HSE06+D3 gives BaBi2O4 (R-3m) a calculated bandgap energy of 3.1 eV.

HSE06 hybrid DFT gives KIn3S5 (R32) a calculated bandgap energy of 2.8 eV.

HSE06 hybrid DFT gives InSbSe3 (#12) a calculated bandgap energy of 1.2 eV. When InSbSe3 (Pnma) is measured, the band gap is 0.92 eV (optical measurement).

HSE06 hybrid DFT predicts that BiDyPrO4Cl (#99) (remark: 4f levels left out) has a calculated bandgap energy of 3.0 eV.

HSE06 hybrid DFT predicts that BiY2Ca7LiS4F16 (#63) has a calculated bandgap energy of 1.0 eV.

HSE06 hybrid DFT predicts that Sr4GeSiB4O14 (#1) has a calculated bandgap energy of 6.4 eV.

DD-RSH-CAM with spin-orbit coupling predicts that AlTlO2 (#155) has a calculated bandgap energy of 3.6 eV.

DD-r2SCANH with spin-orbit coupling predicts that zircon-type YAsO4 (I41/amd) has a calculated bandgap energy of 7.8 eV.

TASK predicts that AlScCO (#156) has a calculated bandgap energy of 1.8 eV.

an optimally tuned hybrid with spin-orbit coupling gives AlMg2CuS4 (#31) a calculated bandgap energy of 4.2 eV.

rev-vdW-DF2 gives GeN2S2O8F6 (C2/m) a calculated bandgap energy of 1.8 eV.

r2SCAN+U gives VAlMgO4 (#74) a calculated bandgap energy of 1.3 eV.

HSE06 hybrid DFT gives Ga4ZnHg3Cs4Te12 (#15) a calculated bandgap energy of 1.8 eV.

r2SCAN+rVV10 gives Bi2Cd (#164) a calculated bandgap energy of 0.0 eV.

DD-RSH-CAM with spin-orbit coupling gives AlMg2AgS4 (#121) a calculated bandgap energy of 4.5 eV.

HSE06 hybrid DFT predicts that Y2Lu2Ba3O9 (#146) has a calculated bandgap energy of 5.1 eV.

HSE06 hybrid DFT gives GePS (#52) a calculated bandgap energy of 2.7 eV.

r2SCAN+rVV10 gives PaNaO3 (#167) a calculated bandgap energy of 3.5 eV.

DD-r2SCANH with spin-orbit coupling predicts that LiZnP (F-43m) has a calculated bandgap energy of 2.1 eV. Measurements on it find a band gap of 2.04 eV (direct).

G0W0 with spin-orbit coupling gives NbTaO2I4 (#1) a calculated bandgap energy of 1.7 eV.

HSE06 hybrid DFT predicts that BaTl4S7 (#31) has a calculated bandgap energy of 1.6 eV.

r2SCAN meta-GGA predicts that Ag3SnGe4P6 (I-42m) has a calculated bandgap energy of 0.8 eV.

HSE06+D3 predicts that PTeI (#160) has a calculated bandgap energy of 0.9 eV.

r2SCAN meta-GGA predicts that PtCoFe2 (#225) has a calculated bandgap energy of 0.0 eV.

HSE06 hybrid DFT gives MgLiBr3 (#148) a calculated bandgap energy of 5.6 eV.

HSE06 hybrid DFT gives Gd3O3N (R3m) a calculated bandgap energy of 4.0 eV.

r2SCANh predicts that ZnTiK2Si2 (#115) has a calculated bandgap energy of 0.9 eV.

HSE06 hybrid DFT predicts that Zn2BaP2 (#164) has a calculated bandgap energy of 1.3 eV.

DD-r2SCANH with spin-orbit coupling predicts that RuN3F2 (P-1) has a calculated bandgap energy of 5.5 eV.

r2SCANh predicts that Ga2GeTe (#122) has a calculated bandgap energy of 1.2 eV.

HSE06 hybrid DFT predicts that LaSbSiO6 (P21/m) has a calculated bandgap energy of 4.4 eV.

r2SCAN meta-GGA predicts that VF2 (#205) has a calculated bandgap energy of 2.4 eV.